SevenNet-l3i5 (machine-learned potential) gives half-Heusler ScPtSb (space group F-43m) a formation enthalpy of -1.19 eV per atom.
MACE-MPA-0 (machine-learned potential) predicts that Mo$_{2}$Ru$_{3}$Ag$_{3}$ (space group Amm2) has a formation enthalpy of 0.41 eV per atom.
r2SCAN+rVV10 gives ThAu2 (space group P6/mmm) a formation enthalpy of -0.77 eV per atom.
PET-OMat-S (machine-learned potential) predicts that LaNdB$_{8}$C$_{4}$ (space group I4/mmm) (remark: not the ground state) has a formation enthalpy of 0.01 eV per atom.
rev-vdW-DF2 predicts that TiReS4 (space group P-6m2) has a formation enthalpy of -0.88 eV per atom.
DFT (PBE) gives NdCr$_{2}$SiC (space group Cmcm) a formation enthalpy of -0.30 eV per atom.
SevenNet-0 (machine-learned potential) predicts that ZrTiSe3Te (space group P21/m) (remark: doubtful: it includes the strain energy of another functional's geometry) has a formation enthalpy of -1.09 eV per atom.
PET-OMat-S+D3(BJ) (machine-learned potential) predicts that Y2Sc3N5 (space group R-3m) has a formation enthalpy of -2.01 eV per atom.
MACE-MPA-0 (machine-learned potential) predicts that La$_{2}$ScNb (space group Pmm2) (remark: doubtful: it relaxed to a cell whose proportions differ from the given one's by over 8%) has a formation enthalpy of 0.34 eV per atom.
MACE-MPA-0 (machine-learned potential) gives GaInAsBi (space group P3m1) a formation enthalpy of -0.11 eV per atom.
PBE+D3 predicts that InAlO3 (space group R32) (remark: doubtful: it includes the strain energy of another functional's geometry) has a formation enthalpy of -2.24 eV per atom.
DFT (PBEsol) predicts that Cd2Zn3Se5 (space group R3m) has a formation enthalpy of -0.60 eV per atom.
revPBE+D3(BJ) predicts that AlB$_{5}$N$_{6}$ (space group P-6m2) has a formation enthalpy of -0.68 eV per atom.
PET-MAD-S 1.6 (machine-learned potential) gives CuSbS2 (space group C2/m) a formation enthalpy of -0.17 eV per atom. Experiment gives CuSbS2 (Pnma) a formation enthalpy of -127 kJ/mol (at 298 K, by electromotive force measurements).
PET-OMat-S (machine-learned potential) predicts that Ca$_{2}$Hf$_{2}$SiCl$_{5}$ (space group Immm) has a formation enthalpy of -1.62 eV per atom.
DFT-LDA predicts that TiO2(B) (space group C2/m) has a formation enthalpy of -3.53 eV per atom. Experimentally, TiO2 (phase not stated) has a formation enthalpy of -944.7 kJ/mol (298 K).
DFT (PBEsol) predicts that Ta3AlC2 (space group P63/mmc) has a formation enthalpy of -0.63 eV per atom.
r2SCAN meta-GGA gives Sn$_{2}$Pb$_{2}$SeTe$_{3}$ (space group Pm) (remark: doubtful: it includes the strain energy of another functional's geometry) a formation enthalpy of -0.39 eV per atom.
r2SCAN+rVV10 predicts that PbZnS$_{2}$ (space group P3m1) has a formation enthalpy of -0.69 eV per atom.
MACE-MPA-0 (machine-learned potential) gives InGaAlP3 (space group P3m1) a formation enthalpy of -0.40 eV per atom.
MS2 predicts that Cs$_{2}$Zn$_{3}$ZrF$_{12}$ (space group R-3m) (remark: doubtful: it includes the strain energy of another functional's geometry) has a formation enthalpy of -2.75 eV per atom.
DFT (PBEsol) predicts that Ni4B3 (space group C2/c) has a formation enthalpy of -0.34 eV per atom. When Ni4B3 (orthorhombic, Pnma) is measured, the formation enthalpy is -179.1 kJ/mol (298 K).
r2SCAN+rVV10 gives Ir$_{3}$AlPb$_{2}$I$_{2}$ (space group Imm2) (remark: doubtful: it includes the strain energy of another functional's geometry) a formation enthalpy of 0.04 eV per atom.
DFT (PBE) predicts that WTaRh$_{3}$Al$_{7}$ (space group P312) has a formation enthalpy of -0.36 eV per atom.